{"formula": "Mg7BeC16 (magnesium beryllium carbide)", "sg": "Immm, #71", "case": "dopants on mutually distant sites", "xc": "mBEEF", "remark": "doubtful: it includes the strain energy of another functional's geometry", "interaction energy of the pair (negative for attraction) [eV]": 1.667}
{"formula": "Ga3Al2NP4", "sg": "Cm", "case": "C substituting for P (site 1 of 4), 1 in 12", "xc": "DFT-PBEsol", "computed widest gap near the Fermi level [eV]": 0.879, "computed gap between filled and empty levels [eV]": 0.000}
{"formula": "SnGeS3", "sg": "P2_1/c, #14", "case": "bismuth dopant on a sulfur site (site 2 of 3), 1-in-24 replacement", "xc": "HISS", "remark": "doubtful", "computed widest gap near the Fermi level [eV]": 1.171, "measured": "undoped SnGeS3 (P21/c): band gap 2.23 eV"}
{"formula": "CuFeSe2", "sg": "P-42m", "case": "Cd substituting for Cu (6-fold site), 1 in 8", "xc": "DFT-r2SCAN", "net spin moment of the cell [μB]": 0.909, "largest spin moment on one atom [μB]": 3.466}
{"formula": "Y6TaNbO14", "sg": "C2", "xc": "SCAN", "mean electron effective mass [m_e]": 1.39}
{"formula": "Sr2Au4Al3Ge (strontium gold aluminum germanide)", "sg": "P-4m2, #115", "case": "neutral missing aluminum atom (4-fold site), 40 atoms per supercell", "xc": "HSE12s", "density of states within about 0.4 eV of the Fermi level [states/eV per atom]": 0.352}
{"formula": "LiNbO2 (lithium niobite)", "sg": "P6_3/mmc, #194", "xc": "DFT-PBEsol", "computed band gap [eV]": 1.7}
{"formula": "Ti-Ta compound TiTa", "sg": "Cmmm, #65", "case": "(100) slab, 9.3 Å thick film", "xc": "DFT-r2SCAN", "remark": "doubtful: the cells may differ in a second way, such as a distortion that only some of them made, so their differences needn't come from the stated change", "surface energy [J/m2]": 2.2}